Calculated properties

## ZnO in F-43m, -1.5% biaxial strain in the (111) plane
PET-OMat-S (machine-learned potential) results
remark: without LO-TO splitting
top zone-centre optical mode: 378 cm⁻¹
experiment: ZnO (P63mc): highest zone-centre phonon = 552 cm⁻¹ (the silent B1 mode, at 10 K, by inelastic neutron scattering, on a single crystal)